DFT results

* alpha-Zr (P63/mmc), (0001) surface, 12.9 Å film: DFT-PBE work function φ 4.2 eV; vs measured: Zr (α, P63/mmc): work function 4.05 eV
* iron selenide (#129), 2D form, 2-layer stack: DFT (LDA) (remark: doubtful) work function φ 4.6 eV; vs measured: FeSe (P4/nmm): work function 5.05 eV (on the (001) face, by laser photoemission, on a cleaved crystal)